Calculations on orthorhombic RhMgF$_7$ (Imma, #74) with hybrid DFT (HSE06) yield a theoretical E$_g$ of 2.29 eV. Calculations on NiFe3S6 (Cm) with DFT (r2SCAN) yield a total magnetic moment per atom of 0.23 μB per atom. With DFT (r2SCAN), we obtain for hexagonal ZnCo$_3$ (P6$_3$/mmc, #194) a calculated density of 8.83 g/cm³, a ΔE vs. competing phases of 73 meV atom⁻¹, an energy of cohesion of 3.86 eV per atom and a Fermi-level density of states of 0.88 per eV per atom. Calculations on Ca2Ni3Ge2Si2 (Cmcm) with DFT (r2SCAN) yield a total magnetic moment per atom of 0.00 μB per atom. With DFT (PBE), we obtain for Gd3ScS6 (P21/m) a total magnetic moment per atom of 0.00 μB per atom. Calculations on monoclinic AuLu$_{16}$Li$_{15}$O$_{32}$ (Cm, #8) with hybrid DFT (HSE06) yield a calculated density of 7.87 g/cm³ and a ΔE vs. competing phases of 26 meV atom⁻¹. Calculations on Zr2Co3CuSn2 (P-4m2) with DFT (r2SCAN) yield a V/N of 15.6 Å^3/atom. With r2SCAN+rVV10, we obtain for BeGe2Te (R3m) a calculated density of 5.16 g/cm³, a ΔE vs. competing phases of 115 meV atom⁻¹ and an energy of cohesion of 3.74 eV per atom. Calculations on CaTaO2N (P212121) with HSE06+D3 yield a V/N of 11.9 Å^3/atom. Calculations on trigonal bismuth tellurium iodide (P3m1, #156) with r2SCAN+D4 yield an energy change ΔE on giving off solid I of 0.79 eV per atom. With DFT (r2SCAN), we obtain for orthorhombic disilicon dinitride oxide (Pnma, #62) a V/N of 12.6 Å^3/atom. When Si2ON2 (Cmc21) is measured, the volume is 11.82 Å³/atom (diffraction). Calculations on tetragonal Co$_4$Mn$_2$NbSi (P4/mmm, #123) with DFT (r2SCAN) yield a formation energy per atom of -0.31 eV per atom. Calculations on cubic Tl$_4$Sb$_4$O$_{13}$ (F$\bar{4}$3m, #216) with DFT (r2SCAN) yield a formation energy per atom of -1.28 eV per atom. With DFT (PBE), we obtain for tetragonal Rh$_2$YGe$_2$ (I4/mmm, #139) a total magnetic moment per atom of 0.00 μB per atom. With hybrid DFT (HSE06), we obtain for tetragonal ordered In$_{0.2}$Al$_{0.8}$As (I$\bar{4}$, #82) a theoretical direct gap E$_g$^dir of 2.34 eV. With r2SCAN+rVV10, we obtain for cubic Ni$_{13}$La (Fm$\bar{3}$c, #226) (remark: the magnetic order is undecided) a max. atomic moment of 0.75 μ_B, a saturation magnetization of 0.58 T and an absolute value of the spin polarization at E$_F$ of 76 %.